| Formula | Symmetry | System | Functional | Remark | Result | expt. |
|---|---|---|---|---|---|---|
| ordered W0.75Mo0.25S0.5Se1.5 | Pm | - | GW (G0W0@PBE) | - | computed minimum direct band gap 1.502 eV | - |
| w-BN | - | - | DFT (LDA) | - | static dielectric constant κ 6.7 | BN (phase not stated): static permittivity = 4.1 (298 K) |
| BaCrO2 | P4/mmm | (001) in-plane biaxial strain of -3% | PET-OMat-S (machine-learned potential) | doubtful: it relaxed to a cell whose proportions differ from the given one's by over 8% | volume per atom 15.7 Å3/atom | - |
| cubic SrTiO3 | Pm-3m | +1% biaxial strain in the (001) plane | DFT (r2SCAN) | - | computed minimum direct band gap 2.544 eV | unstrained SrTiO3 (cubic perovskite, Pm-3m): smallest direct gap = 3.77 eV (single crystal, 300 K, spectroscopic ellipsometry) |
| CsO | Immm | uniaxial strain ε = +2% along [001] | GLLB-SC | - | directionally averaged hole effective mass (harmonic mean) 1.978 m0 | - |
| ordered Ba0.5Sr0.5TiO3 | Amm2 | (001) in-plane biaxial strain of -2.4% | rigid-ion Morse (force field) | doubtful | volume per atom 12.0 Å3/atom | - |
| Ta5Pt3Si8 | Pm | (001) in-plane biaxial strain of +2.25% | DFT (r2SCAN) | - | longest Si bond length in the first coordination shell 3.150 Å; ε⊥ (normal to the (001) plane) -2.311 % | - |
| CdSnSi2O6 | C2/c | (001) in-plane biaxial strain of -1.2% | DFT (r2SCAN) | - | CBM effective mass 1.78 m0 | - |
| ZrN | P6_3/mmc | (0001) in-plane biaxial strain of -1.5% | DFT-PBEsol | - | length of lattice vector a 3.118 Å; cell parameter along the c axis 5.484 Å; calculated density 7.571 g cm⁻³; average distance from each atom to its closest neighbor 2.263 Å; shortest Zr–X distance (X in the first shell) 2.263 Å; longest Zr bond length in the first coordination shell 2.263 Å | unstrained ZrN (NaCl type, Fm-3m): density = 7.349 g/cm³ (X-ray density) |
| Mg2AlTaO6 | Fm-3m | - | r2SCAN+rVV10 | without LO-TO splitting | maximum zone-center phonon frequency (no LO-TO splitting) 986 1/cm | - |
| ordered BiSbS1.5Se1.5 | R3m | under uniaxial strain of +1.5% in the [1-100] direction, other dimensions fixed | r2SCAN+D3(BJ) | doubtful | directionally averaged hole effective mass (harmonic mean) 0.414 m0 | - |
| LiInAuSn | F-43m | - | r2SCAN+rVV10 | doubtful | average Fermi velocity 9.174 10⁵ m/s | - |
| Sr2HfSnO6 | P4/m | - | MACE-MPA-0+D3(BJ) (machine-learned potential) | - | C44 89.96 GPa; VRH Poisson's ratio 0.246; polycrystalline longitudinal elastic wave velocity vl 6.290 km/s; speed of sound (shear waves, polycrystal) 3.653 km/s; elastic Debye temperature θD 506.1 K | - |
| NaFeF3 | Cmcm | no spin | PBEsol+U | doubtful: it includes the strain energy of another functional's geometry | total energy with respect to the ferromagnetically initialised solution 1996 meV per Fe atom | - |
| Sn2N2S | P6_3/mmc | - | DFT (r2SCAN) | - | volume per atom 15.0 Å3/atom | - |
| SnBiAuTe4 | - | ultrathin sheet | DFT-PBE | - | density of electronic states g(E) within roughly 0.2 eV on either side of the Fermi level 0.696 states/eV per atom | - |
| Ga2AlP2Sb | Imm2 | - | HSE06+D3(BJ) | - | computed bandgap energy 1.46 eV | - |
| SnO2 | C222_1 | - | DFT (LDA) | without LO-TO splitting | maximum zone-center phonon frequency (no LO-TO splitting) 934 1/cm | SnO2 (rutile, P42/mnm): highest zone-centre phonon = 777 cm⁻¹ (single crystal, B2g mode) |
| TaNbO5 | Pm | (001) in-plane biaxial strain of +0.8% | DFT-PBEsol | - | volume per atom 13.9 Å3/atom | - |
| cubic Mo4GaSe8 | - | - | PET-OMat-S (machine-learned potential) | - | E_f -0.60 eV per atom | - |
| SiGe | Pmma | -1% biaxial strain in the (010) plane | PET-OMAD-S (machine-learned potential) | - | volume per atom 20.9 Å3/atom | - |
| layered hexagonal AlN | P63/mmc | - | DFT-PBE | doubtful | lowest zone-center optical phonon frequency (negative if imaginary) 201.4 1/cm | - |
| Ti3SiO8 | C2/m | (001) in-plane biaxial strain of +2% | DFT-PBEsol | - | longest O bond length in the first coordination shell 1.986 Å; ε⊥ (normal to the (001) plane) -2.295 % | - |
| Heusler MnCo2Si | Fm-3m | on the lattice of MnCo2Ge | DFT-PBE | - | net magnetization 1.25 μ_B/atom | unstrained MnCo2Si (full-Heusler, Fm-3m): saturation moment per atom = 1.27 μB (bulk) |